Computed values

Ca2PdGa7 (P-4m2) / r2SCAN+DMFT at 600 K with a fixed double counting, paramagnetic / paramagnetic DMFT band gap: 0.0 eV / DMFT quasiparticle mass enhancement m*/m$_{b}$: 1.00 / DMFT electronic specific heat coefficient per formula unit: 8.4 mJ/(mol K²) / largest single-axis instantaneous local moment from dynamical mean-field theory: 0.70 Bohr magnetons / maximum single-axis long-lived local moment of the paramagnetic phase from DMFT: 0.02 Bohr magnetons
(012) orthorhombic KSrNbVO$_{6}$ surface (Fddd, #70) / DFT (r2SCAN) / specific surface energy: 1.12 J m-2
Cr2V2O7 (P-1), transition: Curie / HSE06 fit to orders / Curie-Weiss temperature from HSE06 energy mapping: 23 K
orthorhombic TiWN$_{2}$ (Imm2, #44) / DFT (r2SCAN) / rigidity modulus: 262 GPa / Young's modulus E: 631 GPa
cubic Au$_{3}$B$_{7}$O$_{13}$Cl (F$\bar{4}$3c, #219) / hybrid DFT (HSE06) / theoretical band-gap energy: 2.13 eV
orthorhombic HfFeSi$_{3}$ (Amm2, #38) / DFT (r2SCAN) / average volume per atom: 14.6 Å^3/atom
(01$\bar{1}$5) rhombohedral Mn$_{4}$Co surface (R$\bar{3}$m, #166) / DFT (r2SCAN) / specific surface energy: 1.80 J m-2
hexagonal W$_{2}$N$_{3}$ (P6$_{3}$22, #182) / DFT (r2SCAN) / net magnetization: 0.00 μ_B/atom
tetragonal Ti$_{5}$Si$_{3}$ (I4/mcm, #140) / DFT (r2SCAN) / average volume per atom: 15.4 Å^3/atom; vs experiment: Ti5Si3 (P63/mcm): volume 15.57 Å³/atom (diffraction)
Sc6Ir2B (P4/mmm) / DFT (r2SCAN) / net magnetization: 0.00 μ_B/atom
Sr3SnO4 (R3m) / DFT (r2SCAN) / ρ$_{calc}$: 5.36 g cm⁻³ / decomposition energy (negative if stable): 54 meV per atom / crystal binding energy relative to isolated atoms: 5.09 eV per atom
Li23Mg6V3N16 (I-43m) / DFT (r2SCAN) (remark: the magnetic order is undecided) / net magnetization: 0.04 μ_B/atom
triclinic AgTaSb$_{2}$Te$_{6}$ (P$\bar{1}$, #2) / r2SCAN+rVV10 / ρ$_{calc}$: 7.21 g cm⁻³ / decomposition energy (negative if stable): 32 meV per atom / crystal binding energy relative to isolated atoms: 3.39 eV per atom / density of states at the Fermi level: 0.38 per eV per atom
(110) cubic MnGa$_{3}$As$_{4}$ surface (P$\bar{4}$3m, #215) / DFT (r2SCAN) / specific surface energy: 0.70 J m-2
ZnInSbPo (R3m), start: HSE06 / G0W0@HSE06 with spin-orbit coupling / G0W0 class margin: 0.07 eV
orthorhombic Mo$_{2}$O$_{3}$ (Fddd, #70) / r2SCAN+U / net magnetization: 0.00 μ_B/atom